compound & symmetry & theory & result & observed \\
\hline
Ga2MgO6Ti & R3, no. 146 & r²SCAN & electron occupation of the 4s subshell per gallium atom 0.5; Ga 4s-band center vs. VBM (occupied states) -5.51 eV; electron occupation of the 4p subshell per gallium atom 0.7; Ga 4p-band center vs. VBM (occupied states) -3.47 eV; electron occupation of the 3d subshell per titanium atom 1.9; Ti 3d-band center vs. VBM (occupied states) -2.88 eV & - \\
AgNbS4Tl2 & Fddd, no. 70 & r2SCAN+rVV10 & Nb quadrupolar coupling constant CQ (absolute value) 11.8 MHz; highest NQR transition frequency for Nb 1.90 MHz; Vzz(S) 5.36 ×10²¹ V/m²; ηQ(S) 0.28; S quadrupolar coupling constant CQ (absolute value) 8.99 MHz; highest NQR transition frequency for S 4.55 MHz & - \\
Tl2Ag2ThS4 & C2/m & r2SCAN+rVV10 shifted to the HSE06 gap & index of refraction along b at a wavelength of 589 nm 2.99; refractive index at 27° from [001] at a wavelength of 589 nm 3.01; principal refractive index at 589 nm (49° from a) 3.07 & - \\
C20H15NO & P-1, no. 2 & HSE06 & calculated lowest direct bandgap 2.82 eV; calculated SOC-corrected band gap 2.82 eV & - \\
Au5Cd8 & I-43m, no. 217 & r²SCAN & closest Au–Au contact distance 2.83 Å; distance between the nearest gold and cadmium atoms 2.85 Å & - \\
K2CuMnBr6 & I4/m & r2SCAN+U+rVV10 & mean Bader basin volume V_Bader of K 22.2 Å^3; mean Bader basin volume V_Bader of Cu 12.2 Å^3; mean Bader basin volume V_Bader of Mn 11.8 Å^3; mean Bader basin volume V_Bader of Br 34.9 Å^3 & - \\
Fe3IrP8 & P2/m, no. 10 & r²SCAN & volume 13.3 Å³/atom & - \\
Ca2MnO6Pu & R-3, no. 148 & r2SCAN+U & volume 12.6 Å³/atom & - \\
C4H4ClN3 & P21/c, no. 14 & HSE06 & calculated E_gap 3.42 eV & - \\
Ba4O10PtTi2 & Cmce, no. 64 & r2SCAN shifted to the HSE06 gap & index of refraction along a at a wavelength of 589 nm 2.11; index of refraction along b at a wavelength of 589 nm 2.20; refractive index nc at 589 nm 2.17 & - \\
CsF6HHg & Cm, no. 8 & HSE06 & calculated E_gap 2.01 eV & - \\
LaMgSb2 & P4/nmm, no. 129 & r2SCAN+rVV10 & electron occupation of the 5d subshell per lanthanum atom 2.3; electron occupation of the 4f subshell per lanthanum atom 0.2; centre of gravity of the occupied La 4f states with respect to the Fermi energy -1.96 eV; electron occupation of the 5s subshell per antimony atom 1.6; centre of gravity of the occupied Sb 5s states with respect to the Fermi energy -9.77 eV; electron occupation of the 5p subshell per antimony atom 3.8 & - \\
Cs2(NH3)H2 & Cm & HSE06 & calculated E_gap 3.91 eV & - \\
F7MoTl4 & C2/m, no. 12 & r2SCAN+U & electron effective mass 1.00 m_e & - \\
CuPdSe2 & Pmna, no. 53 & r²SCAN & bulk resistivity times mean free path along the axis where the product is largest 48.3 ×10⁻¹⁶ Ω m² & - \\
K2Mo3O12Th & C2/c, no. 15 & r²SCAN & volume 15.4 Å³/atom & volume 15.33 Å³/atom (diffraction) \\